La1 Si1 Zn1 (space group P-6m2) was studied in HISS, where its mean density of states in a window of roughly ±0.2 eV centred on EF equals 0.479 states/eV per atom and its Fermi velocity averaged over the Fermi surface equals 4.818 10⁵ m/s.
Within LDA, C1 Hf2 N3 Zr2 (space group P3m1) is found to have a mean density of states in a window of roughly ±0.2 eV centred on EF of 0.262 states/eV per atom.
Within PBEsol, SbO2 (space group I41/amd) (on the lattice of BiO2) is found to have a mean density of states in a window of roughly ±0.2 eV centred on EF of 0.208 states/eV per atom.
Within LDA, Mo1 Nb2 Si2 (space group P4/mbm) is found to have a mean density of states in a window of roughly ±0.2 eV centred on EF of 0.625 states/eV per atom.
Cu2SnSe2Te (space group Imm2) was studied in OFR2, where its mean density of states in a window of roughly ±0.2 eV centred on EF equals 0.067 states/eV per atom.
In the lab, TiAu (Pmma) shows an ordered moment of 0.15 μB (for Ti, at 2 K, by neutron diffraction, on a polycrystal). B2 TiAu (space group Pm-3m) (at 2.5 GPa) was studied in r²SCAN+rVV10, where its mean density of states in a window of roughly ±0.2 eV centred on EF equals 0.785 states/eV per atom, its Fermi velocity averaged over the Fermi surface equals 3.589 10⁵ m/s, its spin polarisation of the electronic states near the Fermi level equals 21.21 % and its highest spin magnetic moment among all atomic sites equals 0.867 μ_B.
Ba2 Mn2 O5 (space group P4/mmm) was studied in WC (remark: not the ground state), where its mean density of states in a window of roughly ±0.2 eV centred on EF equals 0.251 states/eV per atom, its spin polarisation of the electronic states near the Fermi level equals 62.45 % and its highest spin magnetic moment among all atomic sites equals 3.384 μ_B.
Within PBEsol, B2 Fe5 Hf1 (space group Immm) is found to have a mean density of states in a window of roughly ±0.2 eV centred on EF of 0.660 states/eV per atom, a spin polarisation of the electronic states near the Fermi level of -25.36 % and a highest spin magnetic moment among all atomic sites of 1.874 μ_B.
Ge4 Ni2 Ta1 Zr1 (space group P4mm) was studied in BEEF-vdW, where its mean density of states in a window of roughly ±0.2 eV centred on EF equals 0.779 states/eV per atom.
C4 Si3 V1 (space group R3m) was studied in PBEsol, where its mean density of states in a window of roughly ±0.2 eV centred on EF equals 0.329 states/eV per atom, its spin polarisation of the electronic states near the Fermi level equals -8.95 % and its highest spin magnetic moment among all atomic sites equals 0.378 μ_B.
Within PBEsol, Ru5 Si3 (space group Cmmm) is found to have a mean density of states in a window of roughly ±0.2 eV centred on EF of 0.701 states/eV per atom, a spin polarisation of the electronic states near the Fermi level of -32.86 % and a highest spin magnetic moment among all atomic sites of 0.635 μ_B.
Within PBEsol, ordered Ta0.5Nb0.5Co2 (space group F-43m) is found to have a mean density of states in a window of roughly ±0.2 eV centred on EF of 1.544 states/eV per atom.
Within LDA, Au2 Cu1 Sn1 (space group Fm-3m) (P = 4 GPa) is found to have a mean density of states in a window of roughly ±0.2 eV centred on EF of 0.269 states/eV per atom and a Fermi velocity averaged over the Fermi surface of 9.077 10⁵ m/s.
Ti4FeRh (space group P4/mmm) (-1.5% uniaxial strain along [110]) was studied in LDA, where its mean density of states in a window of roughly ±0.2 eV centred on EF equals 0.864 states/eV per atom.
Within PBEsol, MoNi4Cu (space group I422) is found to have a mean density of states in a window of roughly ±0.2 eV centred on EF of 0.991 states/eV per atom.
In the lab, unstrained MnPd2In (Fm-3m) shows an ordered moment of 4.3 μB (powder, for Mn, neutron diffraction). MnPd2In (space group Fm-3m) (+1% biaxial strain in the (001) plane) was studied in SCAN+rVV10, where its mean density of states in a window of roughly ±0.2 eV centred on EF equals 0.407 states/eV per atom, its Fermi velocity averaged over the Fermi surface equals 8.420 10⁵ m/s, its spin polarisation of the electronic states near the Fermi level equals -17.29 % and its highest spin magnetic moment among all atomic sites equals 4.152 μ_B.
As2 La4 P1 Sb1 (space group Cmmm) (-2.25% (001) biaxial strain, out-of-plane dimension fixed) was studied in TM, where its mean density of states in a window of roughly ±0.2 eV centred on EF equals 0.117 states/eV per atom.
Within HSE12, Al4 Mn3 Pd1 Y2 (space group P-4m2) is found to have a mean density of states in a window of roughly ±0.2 eV centred on EF of 0.333 states/eV per atom, a spin polarisation of the electronic states near the Fermi level of 28.56 % and a highest spin magnetic moment among all atomic sites of 4.371 μ_B.
Al6 Co1 La1 (space group P4/mmm) was studied in HSE06, where its mean density of states in a window of roughly ±0.2 eV centred on EF equals 0.354 states/eV per atom, its shear modulus (VRH average) equals 55.28 GPa, its VRH-averaged elastic modulus E equals 138.0 GPa, its elastic stiffness coefficient c11 equals 157.1 GPa, its elastic stiffness coefficient c12 equals 59.62 GPa and its elastic stiffness coefficient c13 equals 55.75 GPa.
Within HSE06, Hf1 Li4 Sc5 (space group P4/mmm) is found to have a mean density of states in a window of roughly ±0.2 eV centred on EF of 1.029 states/eV per atom.
Within PBEsol+SOC, alpha-Sn (space group Fd-3m) is found to have a mean density of states in a window of roughly ±0.2 eV centred on EF of 0.074 states/eV per atom.
Within r2SCAN, Ru1 Sc6 Se2 (space group P-62m) (P = 3 GPa) is found to have a mean density of states in a window of roughly ±0.2 eV centred on EF of 0.889 states/eV per atom.
Pd6 Sc1 Ti1 (space group P4/mmm) was studied in r2SCAN (remark: doubtful), where its mean density of states in a window of roughly ±0.2 eV centred on EF equals 0.503 states/eV per atom.
Cu1 La2 Ni4 Si3 (space group P-4m2) (-1.5% (110) biaxial strain, out-of-plane dimension fixed) was studied in r2SCAN, where its mean density of states in a window of roughly ±0.2 eV centred on EF equals 0.625 states/eV per atom, its strain energy equals 6.340 meV/atom and its half-trace of the in-plane stress tensor (compression negative) equals -4.380 GPa.